First-principles data

We ran PBE on ordered Sn₀.₂₅Si₀.₇₅O₂ (P3, no. 143) (biaxially strained by -3% in the (0001) plane) and found that its calculated band-gap energy is 3.63 eV.

We ran PBEsol on NbTaCN (P3m1, no. 156) and found that its average volume per atom is 10.7 Å³/atom.

When rock-salt cadmium monoxide is calculated with PBE, the average volume per atom is 13.5 Å³/atom. In the lab, it shows a volume of 12.95 Å³/atom (diffraction).

We ran TPSS on NaGe₂ (P3̄m1, no. 164) (at the lattice parameters of SrGe₂) and found that its D(E) averaged from about 0.2 eV below to about 0.2 eV above EF is 0.454 states/eV per atom and its average electron speed at the Fermi level is 5.074 10⁵ m/s.

We ran revTPSS on NiRh (R3̄m, no. 166) and found that its D(E) averaged from about 0.2 eV below to about 0.2 eV above EF is 1.480 states/eV per atom, its average electron speed at the Fermi level is 3.462 10⁵ m/s, its spin polarization near the Fermi level is -24.46 % and its largest atomic spin magnetic moment is 0.786 μ_B.

We ran revPBE on AgHgIn6 (P-6m2) and found that its D(E) averaged from about 0.2 eV below to about 0.2 eV above EF is 0.396 states/eV per atom.

We ran revPBE+D3(BJ) on hcp metallic silver (P6₃/mmc, no. 194) and found that its average volume per atom is 16.4 Å³/atom. Measurements on it find a volume of 17.81 Å³/atom (diffraction).

When InSe (indium(II) selenide) (I4/mcm, no. 140) (-1% uniaxial strain parallel to [001]) is calculated with PBEsol, the average volume per atom is 26.3 Å³/atom.

When rock-salt PbTe (Fm-3m) (+1.5% uniaxial strain along [001]) is calculated with PBE, the calculated minimum vertical band gap is 0.817 eV. In experiments on unstrained PbTe (rocksalt, Fm-3m), the smallest direct gap is 0.32 eV (300 K, direct).

When FeCl3 (Pm-3m) (at 4 GPa) is calculated with SCAN, the largest atomic spin magnetic moment is 3.744 μ_B. In the lab, FeCl3 (R-3) at ambient pressure shows an ordered moment of 4.3 μB (for Fe, 4.2 K, neutron diffraction).

We ran PBE on Al₃GaIn₂As₆ (Cm, no. 8) and found that its directional harmonic mean hole mass ⟨1/mh*⟩⁻¹ is 0.107 m₀.

When Ga₂LuYO₆ (I4̄2m, no. 121) (at p = 7.5 GPa) is calculated with PET-MAD-S 1.6 (machine-learned potential), the average volume per atom is 10.4 Å³/atom.